Calculated properties

rSCAN gives HfSn2PtSe8 in C2/m (remark: doubtful: it includes the strain energy of another functional's geometry) an enthalpy of formation of -0.66 eV per atom.
SevenNet-l3i5 (machine-learned potential) gives Co3Rh in P2_1/m (-4.5% (100) biaxial strain, out-of-plane dimension fixed) a strain energy of 79.65 meV per atom and an average in-plane stress (tensile positive) of -26.39 GPa.
DFT-PBEsol predicts that ordered W0.5Mo0.5N in P3m1 (pressurized to 4 GPa) has a lattice parameter along the a axis of 2.823 Å, a unit-cell edge length c of 11.38 Å, a calculated density of 13.02 g/cm3, a mean nearest-neighbour (NN) spacing of 2.139 Å, a minimum first-shell distance around W of 2.114 Å and a largest W–ligand distance in the first coordination shell of 2.220 Å.
vdW-DF-cx predicts that Ga2NAs in Cm (-0.5% (001) biaxial strain) has a cell volume per atom of 17.0 A^3/atom.
PET-OMat-S (machine-learned potential) predicts that Co2Pd2Si3Ge in Pm has an incompressibility of 159 GPa.
DFT (LDA) gives PtRu in P-6m2 (pressurized to 8 GPa) a cell volume per atom of 13.6 A^3/atom.
PET-MAD-S 1.6 (machine-learned potential) predicts that PdPtSi2 in Pmn2_1 (uniaxial strain ε = +1% along [010]) has a cell volume per atom of 15.0 A^3/atom.
PET-OMat-S (machine-learned potential) predicts that VLi2Se2 in I222 has an incompressibility of 28 GPa.
SCAN predicts that an ultrathin sheet of niobium(IV) selenide (uniaxial strain of -1% parallel to the shortest primitive vector) has a D(E) averaged from about 0.2 eV below to about 0.2 eV above EF of 0.877 states/eV per atom.
PBE+U gives MgPtVO4 in Imma a lattice parameter along the a axis of 6.195 Å, a unit cell dimension b of 6.395 Å and a unit-cell edge length c of 8.378 Å.
DFT-PBE predicts that Al2NiLi in Fm-3m (pressurized to 2 GPa) has a lowest zone-centre optic mode frequency (negative when imaginary) of 220.4 cm-1.
DFT-PBEsol predicts that InScO3 in Pm-3m has a lowest zone-centre optic mode frequency (negative when imaginary) of -317.1 cm-1.
DFT (LDA) predicts that α-titanium(II) oxide (+1% (001) biaxial strain) has a strain energy of 2.946 meV per atom and an average in-plane stress (tensile positive) of 4.378 GPa.
DFT-r2SCAN predicts that AuSbTeSe in R3m has a lattice parameter along the a axis of 4.200 Å, a unit-cell edge length c of 19.80 Å, a calculated density of 8.653 g/cm3 and a mean nearest-neighbour (NN) spacing of 2.882 Å.
PW91+U predicts that cubic perovskite BaMoO3 in Pm-3m (at 5 GPa) has a D(E) averaged from about 0.2 eV below to about 0.2 eV above EF of 0.386 states/eV per atom.
DFT-PBE gives muriate of potash a lattice parameter along the a axis of 6.382 Å, a calculated density of 1.905 g/cm3 and a mean nearest-neighbour (NN) spacing of 3.191 Å. In experiments on it, a = 6.28 Å (298 K, x-ray diffraction) and the density is 1.99 g/cm³ (sylvite, specific gravity).
PET-OMat-S (machine-learned potential) predicts that α-cristobalite-like carbon dioxide (-2.4% (001) biaxial strain) has a cell volume per atom of 7.6 A^3/atom. Experiment gives unstrained CO2 (Pa-3) a volume of 14.82 Å³/atom (150 K, diffraction).
DFT-PBEsol predicts that Zn10SSe8Te in Cm (-3% (001) biaxial strain, out-of-plane dimension fixed) has a mean nearest-neighbour (NN) spacing of 2.378 Å, a minimum first-shell distance around Te of 2.521 Å and a largest Te–ligand distance in the first coordination shell of 2.553 Å.
DFT-r2SCAN predicts that WHfN2 in P-6m2 (remark: without LO-TO splitting) has a highest optical phonon frequency at Γ of 610 cm-1.
PET-OMat-S (machine-learned potential) gives Mo2Nb in P-3m1 a lowest zone-centre optic mode frequency (negative when imaginary) of 197.2 cm-1.
MS2 gives IrSi in F-43m (at 12 GPa) a calculated VBM–CBM gap of 0.00 eV.
DFT-r2SCAN predicts that niobia in Pbam (under uniaxial strain of +1% in the [010] direction, other dimensions fixed) has a lowest zone-centre optic mode frequency (negative when imaginary) of 37.21 cm-1, an orientationally averaged electronic relative permittivity εr,∞ of 4.046 and an orientationally averaged refractive index in the long-wavelength limit of 2.011. In experiments on unstrained Nb2O5 (B, C2/c), the refractive index is 2.64 (at 632.8 nm).
DFT-PBE predicts that Zr3ZnLa2O10 in I-4m2 has an electron effective mass of 0.62 m0.
SevenNet-0 (machine-learned potential) predicts that Zr2PbCaO6 in P4mm has a cell volume per atom of 15.0 A^3/atom.
DFT-PBE predicts that Al2GaNi in P4_2/mnm has a lattice parameter along the a axis of 6.223 Å and a unit-cell edge length c of 6.512 Å.
DFT-PBEsol predicts that SnHfO4 in P-4m2 has an electron effective mass of 0.29 m0.
PET-OMat-S+D3(BJ) (machine-learned potential) predicts that ordered Cd0.5Hg0.5S in P3m1 has a single-crystal elastic constant C44 of 13.52 GPa, a Poisson's ratio from the Hill-averaged bulk and shear moduli of 0.377, a longitudinal wave velocity of the polycrystalline aggregate of 3.557 km s⁻¹, a polycrystalline transverse sound velocity of 1.581 km s⁻¹ and a Debye temperature from elastic constants of 180.2 K.
MACE-MPA-0 (machine-learned potential) gives WMoIrPt in Pmm2 (-2% uniaxial strain along [001]) a cell volume per atom of 15.0 A^3/atom.
DFT (LDA) gives gamma-cuprous iodide (-2.25% (111) biaxial strain, out-of-plane dimension fixed) an electron effective mass of 0.14 m0. As measured, unstrained CuI (γ, zincblende, F-43m) has an electron mass of 0.3 m_e.
DFT-PBEsol gives an ultrathin sheet of Ge2CO2 (strained +3% along both in-plane axes) a VBM depth below vacuum of 7.47 eV.
DFT-r2SCAN gives CaPbTi2O6 in Amm2 (remark: doubtful: it includes the strain energy of another functional's geometry) an enthalpy of formation of -3.02 eV per atom.
SCAN gives TiZrPbSnO6 in Imm2 a calculated VBM–CBM gap of 1.90 eV.